First-principles data

PBEsol gives MgZnO2 (space group P3m1, #156) (+1.5% uniaxial strain along [0001]) (remark: without LO-TO splitting) a maximum zone-center phonon frequency (no LO-TO splitting) of 531 1/cm. PBEsol gives TaVN (space group P4/nmm, #129) (remark: without LO-TO splitting) a maximum zone-center phonon frequency (no LO-TO splitting) of 569 1/cm. PBEsol gives CdAs2O6 (cadmium metaarsenate) (space group P-31m, #162) (remark: without LO-TO splitting) a maximum zone-center phonon frequency (no LO-TO splitting) of 723 1/cm. PBEsol predicts that B20 PtAl (at 2.5 GPa) (remark: without LO-TO splitting) has a maximum zone-center phonon frequency (no LO-TO splitting) of 354 1/cm. PBEsol gives ScAlN2 (space group P3m1, #156) (remark: without LO-TO splitting) a maximum zone-center phonon frequency (no LO-TO splitting) of 663 1/cm. PET-OMat-S (machine-learned potential) gives hcp cadmium metal (space group P63/mmc, #194) (at 4 GPa) (remark: without LO-TO splitting) a maximum zone-center phonon frequency (no LO-TO splitting) of 146 1/cm. PET-OMAD-S (machine-learned potential) gives LiMgPdCd (space group F-43m, #216) (remark: without LO-TO splitting) a maximum zone-center phonon frequency (no LO-TO splitting) of 348 1/cm. PET-OMAD-S (machine-learned potential) predicts that MgCdTe2 (space group R3m, #160) (remark: without LO-TO splitting) has a maximum zone-center phonon frequency (no LO-TO splitting) of 245 1/cm. MACE-MPA-0 (machine-learned potential) predicts that gamma-titanium monoaluminide (remark: without LO-TO splitting) has a maximum zone-center phonon frequency (no LO-TO splitting) of 273 1/cm. WC predicts that white tin (elemental tin) (+0.8% biaxial strain in the (001) plane) (remark: without LO-TO splitting) has a maximum zone-center phonon frequency (no LO-TO splitting) of 124 1/cm. Measurements on unstrained Sn (beta-Sn, body-centred tetragonal, I41/amd) find a highest zone-centre phonon of 125.1 cm⁻¹ (300 K, Raman scattering). PET-OMAD-S (machine-learned potential) gives half-Heusler NbRuSb (space group F-43m) (remark: without LO-TO splitting) a maximum zone-center phonon frequency (no LO-TO splitting) of 219 1/cm. PBEsol gives Be (beryllium) (space group P63/mmc, #194) (at 6 GPa) (remark: without LO-TO splitting) a maximum zone-center phonon frequency (no LO-TO splitting) of 740 1/cm. PBEsol predicts that 2H-copper(I) gallium oxide (remark: without LO-TO splitting) has a maximum zone-center phonon frequency (no LO-TO splitting) of 755 1/cm. Measurements on CuGaO2 (rhombohedral delafossite, R-3m) find a highest zone-centre phonon of 729 cm⁻¹ (Raman spectroscopy). PET-OMAD-S (machine-learned potential) predicts that CuAu-ordered InGaSb2 (space group P-4m2, #115) (remark: without LO-TO splitting) has a maximum zone-center phonon frequency (no LO-TO splitting) of 199 1/cm. PET-OMAD-S (machine-learned potential) predicts that B2 MgTl (remark: without LO-TO splitting) has a maximum zone-center phonon frequency (no LO-TO splitting) of 151 1/cm. r2SCAN predicts that HfRuPtSi2 (space group I-4m2, #119) (remark: without LO-TO splitting) has a maximum zone-center phonon frequency (no LO-TO splitting) of 571 1/cm.